## ordered Ca0.5Sr0.5Hf0.5Ti0.5O3 (Pmm2)
SevenNet-l3i5 (machine-learned potential) results
average volume per atom: 13.3 Å^3/atom

## PdBi (P6_3/mmc)
DFT-PBEsol results
density of states within about 0.2 eV of the Fermi energy: 0.524 states/eV per atom

## ordered Zr0.5Ti0.5PdSi2 (Pm)
DFT-r2SCAN results
formation enthalpy: -0.53 eV/atom

## PtAl (P4/mmm), on the lattice of PtFe
DFT-r2SCAN results
calculated band gap: 0.00 eV
measured: unstrained PtAl (cubic chiral B20 (FeSi type), P213): band gap 0 eV (metallic, no gap)

## MgTiS3 (P1)
AM05 results
average volume per atom: 19.8 Å^3/atom

## WTiO4 (I-4m2), +2.4% shear strain between [100] and [001]
DFT-PBE results
density of states within about 0.2 eV of the Fermi energy: 0.334 states/eV per atom
energy difference ΔE with respect to the unstrained lattice: 1.188 meV/atom
shear stress σ_s: 1.387 GPa

## hcp elemental cadmium, (0001)-plane biaxial strain: -3%
DFT-PBEsol results
remark: doubtful: the k-mesh, or the interpolation on it, may be too coarse
average volume per atom: 19.9 Å^3/atom
measured: unstrained Cd (P63/mmc): volume 21.59 Å³/atom (diffraction)

## Ti2SiGe (Pmmm), +2.4% biaxial strain in the (100) plane, other dimensions held
DFT (LDA) results
density of states within about 0.2 eV of the Fermi energy: 0.610 states/eV per atom
energy difference ΔE with respect to the unstrained lattice: 15.35 meV/atom
⟨σ_∥⟩ (tension positive): 6.602 GPa

## stishovite (silicon(IV) oxide)
non-SCC DFTB (tight binding) results
structural energy difference relative to the P43212 form: 162.4 meV/atom

## Ga6PNAs3Sb (Cm), (010)-plane biaxial strain: +0.5%
MACE-MPA-0 (machine-learned potential) results
average volume per atom: 21.9 Å^3/atom

## WTiSe2Te2 (P-6m2), (0001)-plane biaxial strain: +1%
rev-vdW-DF2 results
remark: doubtful: the average over energy may be far from the value at the Fermi level itself, and can even change the other way
density of states within about 0.2 eV of the Fermi energy: 0.522 states/eV per atom

## BAl2P2As (Imm2)
PET-OMAD-S (machine-learned potential) results
Debye temperature from elastic constants: 525.9 K

## Ba2InSbSe5 (Cmc2_1)
DFT (LDA) results
average volume per atom: 28.6 Å^3/atom
measured: volume 29.56 Å³/atom (153 K, diffraction)

## K2GeAs2 (Ibam), (001)-plane biaxial strain: +2%
DFT-PBEsol results
average volume per atom: 31.2 Å^3/atom
measured: unstrained K2GeAs2 (Ibam): volume 30.58 Å³/atom (diffraction)

## Mn2PCl (R-3m), at 1.5 GPa
PBE+U results
calculated band gap: 1.97 eV

## ordered CuIn0.5Al0.5Te2 (I-4), under uniaxial strain of -1.2% in the [110] direction
DFT (LDA) results
effective mass of electrons: 0.05 m_0